DFT results

| compound | symmetry | system | measured | functional | remark | magnetic moment [μB/atom] |
|---|---|---|---|---|---|---|
| BeCo3O4 | P3m1 | at the lattice parameters of BeMg3O4 | - | DFT-LDA | - | 1.0 |
| Mo6CoIr | Pm-3 | - | - | DFT (PBE) | - | 0.2 |
| Sr2Mn2O5 | Pbam | +1.5% biaxial strain in the (010) plane | - | r2SCAN meta-GGA | not the ground state | 0.9 |
| Fe3N4 | Fd-3m | - | - | PBE+U | - | 0.4 |
| Fe8Co5Ni3 | P2/m | +1.6% biaxial strain parallel to (001), zero out-of-plane strain | - | DFT (PBE) | - | 2.1 |
| SnMoCl4 | P2/m | - | - | rev-vdW-DF2 | - | 0.4 |
| K3GdP2O8 | P2_1/m | - | saturation moment per atom = 0.4807 μB (powder, in a saturating field, 1.8 K, saturation of M(H) up to 7 T) | PBE+U | - | 0.5 |
| GdNi6As4 | P-6m2 | - | - | PBE+U | - | 0.6 |
| NiAs-type CrTe | P63/mmc | -1% biaxial strain in the (0001) plane | unstrained CrTe (P63/mmc): saturation moment per atom = 1.2 μB (extrapolated to 0 K) | r2SCAN meta-GGA | - | 1.9 |
| FePd2Ni3 | P4mm | at the lattice parameters of FeCo2Ni3 | - | vdW-DF | - | 0.8 |
| RuNbO4 | Cmmm | - | - | DFT (PBE) | - | 0.2 |
| Co3NiSiGe | Pm | +1.5% isotropic strain within the (010) plane | - | DFT (PBE) | - | 0.3 |
| BaCrSb2 | I4/mmm | -0.75% [001] uniaxial strain | - | DFT (PBEsol) | - | 0.0 |
| LiFe6In3Sb3 | P-6m2 | - | - | DFT (PBEsol) | - | 0.9 |
| CrNbS4 | Cmmm | spins alternating (110) planes | - | revPBE | - | 0.0 |
| MnWO3F2 | Cmcm | - | - | r2SCAN meta-GGA | - | 0.0 |
| Ni | Cmcm | - | Ni (fcc, Fm-3m): saturation moment per atom = 0.61 μB (0 K) | rSCAN | - | 0.7 |
| Co3GeSnS2 | R-3m | FM | - | HSE06 hybrid DFT | - | 0.1 |
| MnWO4 | Cmmm | FM | - | WC | - | 0.7 |
| CeLaTe6 | - | atomically thin sheet, strained +1% along both in-plane axes | - | HSE06 hybrid DFT | doubtful | 0.1 |
| VSnS4 | P2/m | - | - | DFT-LDA | - | 0.1 |
| Ru2Ir5Co5 | P3m1 | +3% isotropic strain within the (10-10) plane | - | DFT (PBEsol) | doubtful | 0.7 |
| BaSrMn2O6 | Fm-3m | - | - | DFT (PBE) | not the ground state | 0.6 |
| Mn2FeTe3 | R-3c | at 2 GPa | - | DFT (PBEsol) | - | 1.0 |